First-principles data

[r2SCAN meta-GGA] orthorhombic La3Ag9Au2 [Immm]: principal component of the electric field gradient at the gold site = 16.5 ×10²¹ V/m², electric field gradient asymmetry η at the gold nucleus = 0.02, Au quadrupolar coupling constant CQ (absolute value) = 219 MHz, highest Au NQR frequency = 109 MHz
[HSE06 + spin-orbit coupling] FeTa2S6 [Cm]: thermopower of the undoped material at 900 K assuming DOS-proportional scattering = 163 uV/K
[r2SCAN meta-GGA] orthorhombic Cu2GeSe3: one-dimensional rms displacement of Cu atoms at 298 K = 0.127 Å, one-dimensional rms displacement of Ge atoms at 298 K = 0.095 Å, one-dimensional rms displacement of Se atoms at 298 K = 0.099 Å
[r2SCAN meta-GGA] Y5RuIr2 [Pbam]: Ir quadrupolar coupling constant CQ (absolute value) = 140 MHz, highest Ir NQR frequency = 70.8 MHz
[r2SCAN+rVV10 with HSE06 band edges] CdSb-type ZnAs (001) covered by rhombohedral ZnSnF6 (01-12): hole barrier from ZnSnF6 into ZnAs = -5.79 eV, electron barrier from ZnAs into ZnSnF6 = -0.38 eV
[r2SCAN + spin-orbit coupling] kagome FeSn: magneto-crystalline anisotropy energy density K_MCA = -0.57 MJ/m³, magnetic anisotropy ΔE = -0.13 meV per magnetic atom
[r2SCAN+U+rVV10] monoclinic CrH2Br6 [C2/c]: hole effective mass along the a axis = 1.8 m_0, out-of-plane hole effective mass (⊥ ab) = 12 m_0
[r2SCAN meta-GGA] tetragonal Ni2IrPt [P4/mmm]: Néel temperature TN = 364 K, mean-field transition temperature TMF = 412 K, Curie–Weiss θ = 192 K, maximum magnon velocity = 53 km/s
[r2SCAN+U] monoclinic Sr2MnWO6 [P2_1/c] (remark: without LO-TO splitting): maximum zone-center phonon frequency (no LO-TO splitting) = 815 cm^-1 [measured: highest zone-centre phonon = 830 cm⁻¹ (powder, Raman)]
[r2SCAN meta-GGA] trigonal BiMgIrO6 [P-31c], 193Ir nuclear gamma resonance (NGR) spectrum: Ir quadrupole splitting = 0.78 mm/s, principal component of the electric field gradient at the iridium site = 5.07 ×10²¹ V/m², electric field gradient asymmetry η at the iridium nucleus = 0.00
[r2SCAN meta-GGA] monoclinic AuSi [C2/m], 197Au nuclear gamma resonance (NGR) spectrum: Au quadrupole splitting = 5.07 mm/s, principal component of the electric field gradient at the gold site = 47.5 ×10²¹ V/m², electric field gradient asymmetry η at the gold nucleus = 0.19
[r2SCAN meta-GGA] alpha-BiTaO4: conduction-band polaron mass = 2.0 m_0, hole polaron effective mass = 10 m_0
[r2SCAN + spin-orbit coupling] tetragonal MnCo2ZnN [P4/mmm]: magneto-crystalline anisotropy energy density K_MCA = -0.95 MJ/m³, magnetic anisotropy ΔE = -0.11 meV per magnetic atom
[r2SCAN meta-GGA] Sc6AgC4 [Cmcm]: dNN(Sc–C) = 2.18 Å, dNN(Sc–Ag) = 2.85 Å
[r2SCAN meta-GGA] monoclinic Zr3CoP2 [P2_1/m]: formation energy per atom = -1.19 eV per atom
[r2SCAN meta-GGA] SrCoIrB2 [I-4m2], 193Ir Mössbauer spectrum: Ir quadrupole splitting = 5.34 mm/s, principal component of the electric field gradient at the iridium site = 34.6 ×10²¹ V/m², electric field gradient asymmetry η at the iridium nucleus = 0.00
[r2SCAN + spin-orbit coupling] tetragonal Y2CoNi3Si4 [P-4m2]: Co orbital moment for magnetization along the c axis = 0.047 μB, Co orbital moment for magnetization along the a axis = 0.044 μB
[r2SCAN meta-GGA] tetragonal La2ScMg3 [P4/mmm]: Néel temperature TN = 29 K, mean-field transition temperature TMF = 44 K, Curie–Weiss θ = -3.6 K, maximum magnon velocity = 23 km/s
[r2SCAN meta-GGA] rhombohedral ThTiPt4Al2 [R-3m]: principal component of the electric field gradient at the thorium site = -3.74 ×10²¹ V/m², Th quadrupolar coupling constant CQ (absolute value) = 282 MHz, highest Th NQR frequency = 84.5 MHz
[r2SCAN+rVV10] tetragonal BaMgP [P4/nmm]: N_5d(EF) of Ba in states/(eV·Ba atom) = 0.65, N_3p(EF) of P in states/(eV·P atom) = 0.026
[r2SCAN + spin-orbit coupling] V3Cr2Mn [P4/mmm]: Cr orbital moment for magnetization along the c axis = -0.007 μB, Mn orbital moment for magnetization along the c axis = 0.011 μB, Cr orbital moment for magnetization along the a axis = -0.007 μB, Mn orbital moment for magnetization along the a axis = 0.011 μB
[r2SCAN+rVV10] Ag(111) on SiO2(111) (α-cristobalite structure) (remark: this method failed a lab check: a work of adhesion's change between two substrates): W_sep = 0.27 J m⁻², metal–substrate work of adhesion Wa (not exceeding 2σ_metal) = 0.27 J m⁻², contact angle = 141 degrees [measured: Ag on SiO2: work of adhesion = 0.174 J/m² (1373 K, liquid metal, in He-5%H2, sessile drop)]
[HSE06 hybrid DFT] non-crystalline O66.67Hf33.33, Hf-site Pd (Pd_{Hf}), average over sites (remark: this method failed its lab check; a learned potential made the glass): trap level Et − Ev (−2/−4) = 3.64 eV, trap depth Ec − Et (−2/−4) = 1.98 eV
[r2SCAN meta-GGA] orthorhombic WMoRhPt [Pmmm]: principal component of the electric field gradient at the platinum site = -8.03 ×10²¹ V/m², electric field gradient asymmetry η at the platinum nucleus = 0.20